At the rev-vdW-DF2 level, nitrogen on the sulfur site (next to 3 Zn) in ZnSnS2 (space group R-3m) (1 out of 16) shows a calculated largest gap near EF of 0.353 eV and a calculated ε(lowest unoccupied) − ε(highest occupied) of 0.000 eV.
At the HSE06 level, a neutral O vacancy (next to 3 Zr) in HfZrO4 (space group C2/m) (36-atom cell) shows a calculated largest gap near EF of 3.693 eV and a calculated ε(lowest unoccupied) − ε(highest occupied) of 2.051 eV.
At the HSE06@PBE level, selenium on the chlorine site in a sheet of aluminium chloride (doped with 4.17% selenium, biaxially strained in-plane by +1%) shows a calculated largest gap near EF of 3.674 eV, a calculated ε(lowest unoccupied) − ε(highest occupied) of 2.345 eV, a net spin magnetization integrated over the cell of 1 μB and a maximum local spin moment of 0.378 μB.
According to r2SCANh, cobalt on the ruthenium site in TiSi2-type Al2Ru (1 out of 8) has a calculated largest gap near EF of 0.308 eV, a calculated ε(lowest unoccupied) − ε(highest occupied) of 0.308 eV, a net spin magnetization integrated over the cell of 1 μB and a maximum local spin moment of 1.225 μB. Experimentally, undoped Al2Ru (Fddd) has a band gap of 0.3 eV (polycrystal, 95% dense, Arrhenius fit of resistivity above 500 K).
At the WC level, a neutral sulfur-site vacancy (site 4 of 6) in Zn2CdS3 (space group P3m1) (36-atom supercell) shows a calculated largest gap near EF of 1.472 eV and a calculated ε(lowest unoccupied) − ε(highest occupied) of 1.472 eV.
According to r²SCAN, barium chloride (space group Pnma) has a calculated largest gap near EF of 5.555 eV and a calculated ε(lowest unoccupied) − ε(highest occupied) of 5.555 eV.
According to HSEsol, ilmenite-type NiMnO3 (space group R-3) has a calculated largest gap near EF of 3.115 eV, a calculated ε(lowest unoccupied) − ε(highest occupied) of 3.115 eV and a maximum local spin moment of 2.568 μB. Experiment gives it an ordered moment of 2.2 μB (for Mn, neutron diffraction). Experiment gives NiMnO3 (rhombohedral, R-3) a band gap of 2.2 eV (nanostructure, UV-visible absorption).
At the PBEsol level, a neutral O vacancy (4-fold site) in hexagonal La2O3 (space group P-3m1) (30-atom cell) shows a calculated largest gap near EF of 3.070 eV and a calculated ε(lowest unoccupied) − ε(highest occupied) of 0.456 eV. Measurements on undoped La2O3 (hexagonal, P-3m1) find a band gap of 5.8 eV.
At the PBEsol+D3(BJ) level, Ga4Se3S (space group P3m1) ((0001) biaxial strain, ε∥ = -2.4%) shows a calculated largest gap near EF of 1.410 eV and a calculated ε(lowest unoccupied) − ε(highest occupied) of 1.410 eV.
At the HSE06@PBE level, a neutral oxygen-site vacancy (site 5 of 6) in AlGa3O6 (space group Cm) (30-atom supercell) shows a calculated largest gap near EF of 3.179 eV and a calculated ε(lowest unoccupied) − ε(highest occupied) of 3.179 eV. Experiment gives Al0.5Ga1.5O3 (alloy, monoclinic beta, C2/m) a band gap of 5.15 eV (film, XPS energy loss onset).
At the r²SCAN level, wakefieldite (yttrium orthovanadate) shows a calculated largest gap near EF of 3.300 eV and a calculated ε(lowest unoccupied) − ε(highest occupied) of 3.300 eV. As measured, YVO4 (I41/amd) has a band gap of 3.5 eV.
At the HSE06 level, a neutral tellurium-site vacancy (site 1 of 5) in Ga7Te10 (space group R32) (34-atom supercell) shows a calculated largest gap near EF of 1.277 eV and a calculated ε(lowest unoccupied) − ε(highest occupied) of 1.277 eV.
According to AM05, MgB2TiO6 (space group R-3) has a calculated largest gap near EF of 2.999 eV and a calculated ε(lowest unoccupied) − ε(highest occupied) of 2.999 eV.
According to TPSS, S substituting for F in elpasolite Cs2NaYF6 (space group Fm-3m) (16.7% S) has a calculated largest gap near EF of 4.173 eV and a calculated ε(lowest unoccupied) − ε(highest occupied) of 0.000 eV.
According to rSCAN, germanium nitride (space group I-43d) has a calculated largest gap near EF of 1.933 eV and a calculated ε(lowest unoccupied) − ε(highest occupied) of 1.933 eV.
At the mBJ level, Al2B3N4P (space group Cm) (remark: doubtful) shows a calculated largest gap near EF of 1.181 eV.
According to PBEsol, antimony on the zinc site (site 4 of 4) in Zn4BeSeTe4 (space group Cm) (1 out of 12) (remark: doubtful: the moment doesn't fit the electron count, so bands are partly filled on this k-mesh) has a calculated largest gap near EF of 0.322 eV and a calculated ε(lowest unoccupied) − ε(highest occupied) of 0.000 eV.
At the PBE+U level, manganese chromite (space group F-43m) shows a calculated largest gap near EF of 2.247 eV and a calculated ε(lowest unoccupied) − ε(highest occupied) of 2.247 eV. Experimentally, MnCr2O4 (Fd-3m) has a band gap of 2.5 eV (single crystal, 10 K, optical conductivity onset from reflectivity).
At the PBE level, boron on the silicon site in alpha-cristobalite silica (1 out of 8) shows a calculated largest gap near EF of 5.499 eV and a calculated ε(lowest unoccupied) − ε(highest occupied) of 0.188 eV. Experiment gives undoped SiO2 (phase not stated) a band gap of 9.0 eV (300 K).
At the HSE06@PBE level, a neutral tellurium-site vacancy in a sheet of Al2TeSe (36-atom supercell) shows a calculated largest gap near EF of 1.685 eV and a calculated ε(lowest unoccupied) − ε(highest occupied) of 1.685 eV.
At the HSE06+D3(BJ) level, Al2ScN3 (space group P6_3mc) shows a calculated largest gap near EF of 4.460 eV and a calculated ε(lowest unoccupied) − ε(highest occupied) of 4.460 eV.
At the WC level, the neutral lithium interstitial in AlGa3As4 (space group Pm) (32-atom supercell) shows a calculated largest gap near EF of 0.387 eV and a calculated ε(lowest unoccupied) − ε(highest occupied) of 0.000 eV. When Ga0.75Al0.25As (alloy, F-43m) is measured, the band gap is 1.81 eV (film, 300 K, direct, reflectivity).
According to HSE06, Ge3Si3N8 (space group Pm) has a calculated largest gap near EF of 4.519 eV and a calculated ε(lowest unoccupied) − ε(highest occupied) of 4.519 eV.
At the r²SCAN level, a neutral N vacancy (next to 3 Ge and 1 Si) in SiGe5N8 (space group R-3m) (28-atom cell) shows a calculated largest gap near EF of 1.177 eV and a calculated ε(lowest unoccupied) − ε(highest occupied) of 0.000 eV.
At the PBEsol level, P substituting for O (site 1 of 4) in Y2TaNbO8 (space group C2) (1 in 16) shows a calculated largest gap near EF of 1.391 eV and a calculated ε(lowest unoccupied) − ε(highest occupied) of 0.433 eV.
At the PBE0 level, a neutral S vacancy (site 1 of 4) in WMo3S8 (space group Pmm2) (24-atom cell) shows a calculated largest gap near EF of 1.533 eV and a calculated ε(lowest unoccupied) − ε(highest occupied) of 1.533 eV.
According to PBEsol+D3(BJ), SnCa2P2Cl2 (space group Pm) has a calculated largest gap near EF of 0.332 eV and a calculated ε(lowest unoccupied) − ε(highest occupied) of 0.332 eV.
According to HSE06@PBE, neutral interstitial zinc in Zn2SSe (space group P3m1) (36-atom supercell) has a calculated largest gap near EF of 1.471 eV and a calculated ε(lowest unoccupied) − ε(highest occupied) of 0.968 eV.
According to HSE06, a neutral nitrogen-site vacancy (site 6 of 6) in AlGaN2 (space group P3m1) (48-atom supercell) has a calculated largest gap near EF of 2.216 eV and a calculated ε(lowest unoccupied) − ε(highest occupied) of 0.000 eV.
According to rev-vdW-DF2, a neutral tungsten-on-molybdenum antisite (site 2 of 3) in Mo3WSe2Te6 (space group Pm) (24-atom supercell) has a calculated largest gap near EF of 0.722 eV and a calculated ε(lowest unoccupied) − ε(highest occupied) of 0.722 eV.
According to HSEsol, rock salt scandium nitride has a calculated largest gap near EF of 0.840 eV and a calculated ε(lowest unoccupied) − ε(highest occupied) of 0.840 eV. In experiments on it, the band gap is 0.9 eV.
According to HSEsol, mercury on the indium site (site 3 of 4) in In4Se3S (space group P3m1) (1 out of 16) has a calculated largest gap near EF of 0.685 eV and a calculated ε(lowest unoccupied) − ε(highest occupied) of 0.000 eV.